Simulation summary

When Ba(IO3)2·H2O (C2/c) is measured, the volume is 14.91 Å³/atom (diffraction). LAK predicts that Ba(IO₃)₂·H₂O (space group C2/c, No. 15) has a volume per atom of 15.2 Å³/atom.

In the lab, W18O49 (P2/m) shows a volume of 13.13 Å³/atom (diffraction). r2SCAN0 predicts that Magnéli phase violet tungsten oxide has a volume per atom of 12.9 Å³/atom.

Experimentally, AuSe (C2/m) has a volume of 23.02 Å³/atom (diffraction). OFR2 predicts that AuSe (space group C2/m) has a volume per atom of 23.5 Å³/atom.

Experiment gives WCl6 (R-3) a volume of 25.50 Å³/atom (diffraction). r2SCAN meta-GGA predicts that WCl₆ (tungsten hexachloride) (space group R3̄, No. 148) has a volume per atom of 27.6 Å³/atom.